* FeSi-type OsSi: DFT (PBEsol) calculated E_gap 0.5 eV [expt.: band gap = 0.34 eV (cubic)]
* SrCaHf2O6 in Fm-3m, in the unit cell of SrCaTi2O6: DFT (PBEsol) harmonic mean of the directional hole effective masses 0.531 mₑ
* AuCu3Sn4 in P2/m: vdW-DF-cx mean atomic volume 20 Å3/atom
* Mn2Fe2PtNi3 in Amm2, +1% [100] uniaxial strain: PET-OMat-S (machine-learned potential) mean atomic volume 13 Å3/atom
* WMoTe4 in P-3m1, +1.6% biaxial strain in the (0001) plane: rev-vdW-DF2 mean atomic volume 26 Å3/atom
* YGaO3 in R3c: MACE-MPA-0 (machine-learned potential) bulk elastic modulus 122 GPa
* Li4ZrS3O in Cmc21: DFT (PBE) calculated direct band gap 2.672 eV
* Pb2O3 in P21/c, +3.6% uniaxial strain along [100]: DFT (PBE) mean atomic volume 17 Å3/atom [expt.: unstrained Pb2O3 (P21/c): volume = 15.28 Å³/atom (diffraction)]
* Sr2RuSnO6 in P4/mmm: r2SCAN+rVV10 magnetization M 0.2 μB/atom
* HfTi4Se10 in P-3m1, +2.4% biaxial strain in the (0001) plane: PBE+D3(BJ) (0001) out-of-plane strain -1.179 %
* Zr2TiGeO8 in Cm, -2.4% biaxial strain parallel to (010): DFT (r2SCAN) (remark: doubtful) harmonic mean of the directional hole effective masses 3.138 mₑ, strain energy per atom 17.48 meV per atom
* In5SbAs4 in I-4m2: PET-OMat-S (machine-learned potential) bulk elastic modulus 46 GPa